Computed values

crystal & space group & method & result & measured \\
\hline
TlSrF₃ & P4/nmm, no. 129 & an optimally tuned hybrid with spin-orbit coupling & calculated band gap 5.8 eV & - \\
Mn₅O₈ & R-3m, no. 166 & r2SCAN+U & maximum local moment m_max 3.88 μ_B; magnetization 0.00 T; ferromagnetic stabilization energy relative to the lowest competing magnetic order -15.5 meV per magnetic atom & Mn5O8 (C2/m): ordered moment 2.4 μB (for Mn, 9 K, neutron powder diffraction) \\
MgAlCrO₄ & Imma, no. 74 & r2SCAN+U & energy difference ΔE = E(AFM) − E(FM) with both states in the same structure -19.0 meV per magnetic atom; change in E_AFM − EFM per 1% volume expansion 1.78 meV per magnetic atom; volume expansion with ferromagnetically aligned spins relative to antiferromagnetically aligned spins 0.21 %; moment magnitude with parallel spin alignment relative to that with antiparallel alignment 1.01; proportion of the energy gain from antiparallel spin ordering removed by expanding the cell volume by 1% 9.3 %; energy difference EFM − E_AFM at the same geometry 19 meV per magnetic atom & - \\
K₂AgVS₄ & Fddd, no. 70 & HSE06 & calculated direct band gap 2.40 eV & - \\
Ti₄Fe₅Sb₄ & P-43m, no. 215 & PBE & enthalpy of formation -0.3 eV per atom & - \\
BaTm₂O₄ & Fd-3m, no. 227 & PBE & density ρ 7.44 g/cm3; signed distance to the hull of all other phases (positive above) 10 meV atom⁻¹ & - \\
Rb₄BiBr₃ & P3₁21, no. 152 & r2SCAN+rVV10 & density ρ 4.48 g/cm3; cohesive energy of the solid 2.84 eV per atom & - \\
promethia (Pm₂O₃) & C2/m, no. 12 & r²SCAN & enthalpy of formation -3.7 eV per atom & - \\
Ba₅Si₃ & I4/mcm, no. 140 & PBE & total magnetic moment per atom 0.0 μB/atom & - \\
U₄FeSi₃ & I4/mcm, no. 140 & r²SCAN & maximum local moment m_max 2.63 μ_B; magnetization 0.00 T; magnitude of the spin polarisation of the Fermi-level density of states 0.0 %; ferromagnetic stabilization energy relative to the lowest competing magnetic order -16 meV per magnetic atom & - \\
VRu3 & P63/mmc & r²SCAN & density ρ 10.94 g/cm3; cohesive energy of the solid 6.01 eV per atom; D(EF) 1.26 per eV per atom & - \\
Ba₃Sn₃O₈(OH)₂ & Pm, no. 6 & r2SCAN+rVV10 & total magnetic moment per atom 0.0 μB/atom & - \\